chalcopyrite CuInSe2, (110) face, 8.2 Å thin film by GGA-PBEsol -> surface energy γ 0.4 J m-2
Co2NiAgAl4 [Pmmm], Au_Co (site 1 of 2), 12.5% Au doping by GGA-PBE -> electronic density of states near the Fermi level (within about 0.4 eV) 0.467 states/eV per atom, spin polarization ratio near the Fermi energy -7.72 %, total magnetization of the cell 3.163 μB, max. atomic spin moment ms 0.614 μB
VPt3 [Pm-3m], Fe_V, 1 of 8 replaced by GGA-PBE -> electronic density of states near the Fermi level (within about 0.4 eV) 1.091 states/eV per atom, spin polarization ratio near the Fermi energy 43.56 %, total magnetization of the cell 12.76 μB, max. atomic spin moment ms 3.332 μB
Cs2PdI6 [I4/mmm], (100) face, 4.4 Å thin film by GGA-PBEsol -> E_vac − E_CBM 4.8 eV
Mo, (110) face, 6.7 Å thin film by GGA-PBE -> average nearest-neighbor distance 2.668 Å, z_max − z_min of the slab's atomic positions 4.301 Å, minimum atomic pair distance r_min 2.668 Å
MgMnMo2N4 [P-3m1], C substituting for N (next to 3 Mn and 3 Mo), 25% C by DFT-LDA -> electronic density of states near the Fermi level (within about 0.4 eV) 0.344 states/eV per atom, spin polarization ratio near the Fermi energy 13.38 %, total magnetization of the cell 0.662 μB, max. atomic spin moment ms 0.670 μB
Ba3ZrSnO7 [I4mm], neutral Ba vacancy (site 1 of 3), 24-atom cell, from the pure elements by r²SCAN (remark: doubtful: it includes the strain energy of another functional's geometry) -> E_form 9.3 eV
Li2HCl [R-3m], (11-20) face, 11.6 Å thin film by PET-MAD-S 1.6 (machine-learned potential) -> surface energy γ 0.3 J m-2
delta-MoN [P6_3mc], V_N (q = 0) (site 2 of 2), 32-atom simulation cell by r²SCAN -> electronic density of states near the Fermi level (within about 0.4 eV) 0.418 states/eV per atom
Cr2Si2Te5S, sheet by rSCAN (remark: doubtful: it includes the strain energy of another functional's geometry) -> formation energy -0.4 eV per atom
HfTiN2 [C2/m], (010) face, 9.3 Å thin film by r²SCAN -> electronic density of states near the Fermi level (within about 0.2 eV) 0.386 states/eV per atom
CoAg [P-6m2], (11-20) face, 6.8 Å thin film by GGA-PBE -> workfunction 4.3 eV
FeSi-type CoSi, V_Si (q = 0), 32-atom simulation cell by DFT-LDA -> total magnetization of the cell 1.967 μB, max. atomic spin moment ms 0.166 μB
BaTiO3 [Cmm2], H substituting for O (6-fold site), under +2.4% of biaxial strain in the (110) plane, 1 in 18 by GGA-PBE -> a-axis lattice constant 5.592 Å, lattice constant b 5.771 Å, c-axis lattice parameter 4.304 Å, mean dopant-site bond length (CN = 2) 2.187 Å, atomic volume change ΔΩ/Ω0 0.317 %
tetragonal WSi2, As_Si, 5.56% As doping by GGA-PBEsol -> electronic density of states near the Fermi level (within about 0.4 eV) 0.175 states/eV per atom
Pb2CGe [R3m], (11-20) surface, 8.1 Å film by GGA-PBEsol (remark: doubtful: the cells may differ in a second way, such as a distortion that only some of them made, so their differences needn't come from the stated change) -> workfunction 3.9 eV
BaHfGe2Cl [Cc] by GGA-PBE -> formation energy -0.8 eV per atom
Mo2S2SeTe [P3m1] by rVV10 -> calculated energy gap between occupied and unoccupied states 0.000 eV
hexagonal VB2 by GGA-PBEsol (remark: doubtful: it includes the strain energy of another functional's geometry) -> formation energy -0.8 eV per atom; vs experiment: formation enthalpy = -48.7 kcal/mol, or -0.704 eV/atom (298 K)
SrPbTiSnO6 [F-43m] by GGA-PBE (remark: doubtful: the cell and its end members may not have kept one structure) -> formation energy referenced to the Fm-3m phases of Pb2TiSnO6 and Sr2TiSnO6 -1.325 meV/atom
KFe2S3 [Cmcm], V_S (q = 0) (4-fold site), 24-atom simulation cell by GGA-PBEsol (remark: doubtful) -> average outward displacement of the defect's nearest neighbors -0.022 Å, maximum displacement of a host atom from its unrelaxed position 0.367 Å
AgCl [R-3m], S substituting for Cl, under +2.4% of biaxial strain in the (111) plane, 1 in 16 by PBE+D3(BJ) -> calculated largest energy gap near the Fermi level 0.923 eV, calculated energy gap between occupied and unoccupied states 0.000 eV; vs experiment: undoped AgCl (Fm-3m): band gap = 3.25 eV (4.2 K, optical absorption)
InGaAlAs3 [P3m1], V_As (q = 0) (next to 3 Al and 1 In), relative to the pure elements, supercell of 24 atoms by GGA-PBEsol -> E_form 3.2 eV
GeBiSbTe4 [R3m], sheet, 1-layer-thick film by rVV10 -> cleavage energy Ecl 0.5 J m-2